compound, symmetry, theory, remark, net magnetic moment μ [μB per atom], measured
full-Heusler Co2VGa, -, DFT-PBE, -, 0.50, "saturation moment per atom = 0.5 μB (2 K, vibrating sample magnetometry)"
K2RuBr6, I4/mmm, DFT-r2SCAN, -, 0.00, -
Zr4Ta2N3, P4mm, DFT-PBEsol, -, 0.00, -
La4Y2Pb2C, I4/mmm, r²SCAN+rVV10, -, 0.00, -
Sc2Mg4Cu5Zn3, R-3m, DFT-r2SCAN, -, 0.00, -
RbLaIrO6, F-43m, DFT-PBE, -, 0.00, -
Y4OsBrCl3, P-1, HSEsol, -, 0.00, -
perovskite KZnF3, Pm-3m, DFT-r2SCAN, -, 0.00, -
Au2AlCrO4, R-3m, r²SCAN+U, -, 0.00, -
Cs2PoI6, Fm-3m, r²SCAN+rVV10, -, 0.00, -
Ra2LaReO6, Ima2, DFT-HSE06, the magnetic order is undecided, 0.00, -
YBeB2, Pbam, DFT-r2SCAN, -, 0.00, -
TlHg4F5, Cm, DFT-PBE, -, 0.00, -
Sm2ZrN3, C2/m, DFT-PBE, 4f moments left out, 0.00, -
Ga3AlO6, Cm, DFT-r2SCAN, -, 0.00, -
Tl2Mn2CrS4, Ibam, r²SCAN+rVV10, -, 0.00, -
KMn2O4, Pm, r²SCAN+U, the magnetic order is undecided, 1.00, -
Ca2AlSbO6, R-3, DFT-r2SCAN, -, 0.00, -
Zr3Ni2AuAl3, P-62m, DFT-r2SCAN, -, 0.00, -
Rb2Ac2SeS3, R3m, r²SCAN+rVV10, -, 0.00, -
AlGe2O5(OH), P-1, DFT-r2SCAN, -, 0.00, -
Hf5GaSb2, I4/mcm, DFT-PBE, -, 0.00, -
V2O4F, C2/c, DFT-r2SCAN, -, 0.14, -
GdZnGa, P63/mmc, DFT-r2SCAN, -, 2.47, -